- MnCo4Al5 (P4/mmm): AM05 (remark: doubtful: it includes the strain energy of another functional's geometry) formation enthalpy -0.51 eV per atom
- ReCr₈ (#139): LDA (remark: doubtful: it includes the strain energy of another functional's geometry) formation enthalpy 0.03 eV per atom
- Pb₃SnHgSe₅ (#160): GW (G0W0@r2SCAN) calculated bandgap 0.60 eV
- ScInAl₂N₄ (#156), uniaxial strain ∥ [0001]: -1%: GW (G0W0@PBEsol) calculated minimum direct band gap 2.866 eV
- HMnOF (#36): r2SCAN maximum spin magnetic moment on a single atom 4.567 Bohr magnetons
- ScAlBr₆ (#225): HSE06 calculated bandgap 2.54 eV
- CrPS4, sheet: rev-vdW-DF2 maximum spin magnetic moment on a single atom 2.751 Bohr magnetons
- ScGa2YN4 (Pmm2): HSE06 onset energy of strong light absorption (abs. coeff. 10/μm) 4.187 eV, reflectance at 589 nm 17.14 %, optical constant n at 589 nm 2.413, k (589 nm) 0.000, optical constant n at 193 nm 2.444, k (193 nm) 2.070
- LiYbAg₂Sb₂ (#164), biaxial ε∥ = +3%, (0001) plane: r2SCAN mean biaxial stress (tension positive) 3.207 GPa
- Hf2Pt2S6TeSe (P1): r2SCAN+D3(BJ) cell volume per atom 21.7 Å3/atom
- YNbCN (#187): PBEsol cell volume per atom 12.4 Å3/atom
- Au8Cd3 (C2/m): r2SCAN+SOC average DOS within approximately ±0.4 eV of the Fermi level 0.280 states/eV per atom
- MnFe₃Si₄ (#146), biaxial ε∥ = +1.6%, (0001) plane: PBEsol (remark: doubtful) E(ε) − E(0) 8.319 meV/atom
- ScAgLiAl (#216): BEEF-vdW formation enthalpy -0.29 eV per atom
- ScHI2 (R3m), +4.5% shear strain between [1-100] and [0001]: HSE06+D3 calculated bandgap 2.91 eV
- Ru₃Co₂ (#139), +2.4% [001] uniaxial strain, lateral dimensions fixed: HSE06 (remark: doubtful: the cells may be in different spin or electronic states, so their differences needn't come from the stated change) average DOS within approximately ±0.2 eV of the Fermi level 0.519 states/eV per atom, spin polarisation of the electronic states near the Fermi level 5.72 %, maximum spin magnetic moment on a single atom 2.142 Bohr magnetons
- TiRu₂MoN₄ (#164): r2SCAN cell volume per atom 10.0 Å3/atom
- Ni₂Cu₃ (#71): AM05+SOC magnetization M 0.07 μB/atom
- URhSn₅ (#123): PBEsol average DOS within approximately ±0.2 eV of the Fermi level 1.403 states/eV per atom, spin polarisation of the electronic states near the Fermi level 55.92 %, maximum spin magnetic moment on a single atom 2.157 Bohr magnetons
- NbNi₇ (#187): HSE06 lowest Γ-point phonon frequency excluding acoustic modes (imaginary reported as negative) 110.2 cm-1
- Ga2AlP3 (Cm): r2SCAN crystal density 3.532 g/cm^3, average nearest-neighbor distance 2.362 angstrom, unit-cell edge length a 16.81 angstrom, unit-cell parameter b 3.862 angstrom, lattice parameter c 7.723 angstrom, ∠(a, c) of the conventional cell 103.3 degrees
- Tl6OSe2 (P-3m1): MS2 (remark: doubtful: it includes the strain energy of another functional's geometry) formation enthalpy -0.36 eV per atom
- In2Ga3AsSb4 (R3m): r2SCAN unit-cell edge length a 4.393 angstrom, lattice parameter c 53.89 angstrom, crystal density 5.534 g/cm^3, average nearest-neighbor distance 2.633 angstrom
- Si₂CN₄ (#41): HSEsol calculated minimum direct band gap 5.772 eV
- Hg2CdSeTe2 (P3m1), on the lattice of Hg2ZnSeTe2: PBE0 calculated minimum direct band gap 0.838 eV
- SrCaPt2Al6 (Amm2): r2SCAN+rVV10 average DOS within approximately ±0.2 eV of the Fermi level 0.393 states/eV per atom
- AgZnCdTlS₄ (#40): HSE06 crystal density 5.324 g/cm^3, average nearest-neighbor distance 2.452 angstrom, unit-cell edge length a 8.178 angstrom, unit-cell parameter b 8.206 angstrom, lattice parameter c 11.49 angstrom
- Lu₄Sn₃PbO₁₄ (#166): r2SCAN formation enthalpy -2.70 eV per atom
- Ti₄AlC₂O (#187), constrained to the Ti₄GaC₂O lattice: PBEsol calculated bandgap 0.00 eV
- SrBi2S4 (R3m): B1WC calculated bandgap 0.25 eV
- alpha-MnMoO4-type chromium vanadate (#12), P = 1.5 GPa: PBEsol maximum spin magnetic moment on a single atom 2.591 Bohr magnetons; vs observed: CrVO4 (Cmcm) at ambient pressure: ordered moment 2.1 μB (powder, for Cr, 4.2 K, low-resolution neutron diffraction)
- CsZnP (#187), uniaxial strain ∥ [1-100]: -0.8%: HSE06 ⟨ε⊥⟩ 0.150 %